According to r2SCAN, RhSc5 (space group C2/m) has a modulus of rigidity (G) of 37.8 GPa, a Young's modulus E of 95.8 GPa, a Poisson ratio of 0.27, a D_calc of 4.10 g/cm^3, a bulk modulus −V(∂P/∂V) of 67.7 GPa and a universal elastic anisotropy index of 0.36.

According to r2SCAN, Ga3PtPd2Sc3 (space group P-62m) (remark: metallic, and in good metals electrons carry most of the heat) has a bulk-to-shear modulus ratio of 3.18, a compressional wave velocity of 4.66 km s⁻¹, a shear sound velocity of 2.19 km s⁻¹, a vm of 2.47 km s⁻¹, a Debye temp. of 285 K and a minimum lattice thermal conductivity κ_min of 0.75 W/m-K.

In experiments on LaSe2 (P21/c), the band gap is 1.06 eV (film, optical transmission). At the r2SCAN level, LaSe2 (space group P2_1/c) shows a r2SCAN-calculated gap in the absence of spin-orbit effects of 0.47 eV.

According to r2SCAN, Pb2SeO4F2 (space group C2/c) has a r2SCAN-calculated gap in the absence of spin-orbit effects of 3.72 eV.

At the r2SCAN level, Ba5Zn2B4O12F2 (space group C2/c) shows a VB1–VB2 splitting of 0.00 eV.

According to r2SCAN+U, PuMgRbCl6 (space group P-31c) has an average Rb Bader charge of 0.90 e, an average Mg Bader charge of 1.75 e, an average Pu Bader charge of 2.07 e and an average Cl Bader charge of -0.79 e.

According to r2SCAN+rVV10, Pb2BaCl6 (space group P-31m) has a hole effective mass mh* in the (001) plane of 2.1 m₀ and a hole effective mass along [001] of 1.6 m₀.

At the r2SCAN level, Ni2CuSe4 (space group Fd-3m) shows a mean combined spin moment of each Ni atom and the polarization it induces of 0.58 Bohr magnetons.

At the r2SCAN+rVV10 level, Pu2LaTl3S6 (space group C2/m) shows a formation energy from the elements of -1.59 eV/atom.

At the r2SCAN+U+rVV10 shifted to the HSE06 gap level, falottaite (MnC2O4·3H2O) shows a n (E ∥ a, λ = 589 nm) of 1.62, an index of refraction along b at a wavelength of 589 nm of 1.51 and a nc(589 nm) of 1.52.

At the r2SCAN+rVV10 level, Tl2CrU2S6 (space group C2/m) shows a maximum ρλ over the transport axes of 537 ×10⁻¹⁶ Ω m² and a degree of spin polarization of the current of 100 %.

At the r2SCAN+U+rVV10 level, V2InCl6 (space group P-31m) shows a principal component of the electric field gradient at the indium site of -0.46 ×10²¹ V/m², an electric field gradient asymmetry η at the indium nucleus of 0.00, a magnitude of the In quadrupole coupling constant of 8.54 MHz, a position of the highest-frequency peak in the indium NQR spectrum of 1.42 MHz, a principal component of the electric field gradient at the vanadium site of -0.03 ×10²¹ V/m² and a principal component of the electric field gradient at the chlorine site of -9.01 ×10²¹ V/m².

According to r2SCAN, Ni4YAs (space group Cmmm) has an As 4p electron count per atom (filled states) of 3.8 and a normalized first moment of the occupied As 4p projected density of states about EF of -5.32 eV.

At the HSE06 level, SrSnSe2F (space group P4/nmm) shows a calculated Eg^SOC of 0.00 eV.

According to r2SCAN, CuPtTi2 (space group P4/mmm) has a Fermi-level DOS projected onto Ti 3d orbitals (per eV per Ti atom) of 1.12, a Fermi-level DOS projected onto Pt 5d orbitals (per eV per Pt atom) of 0.35 and a Fermi-level DOS projected onto Cu 3d orbitals (per eV per Cu atom) of 0.20.

At the r2SCAN level, ZnSO4 (space group Pnma) shows a VB1–VB2 splitting of 0.00 eV.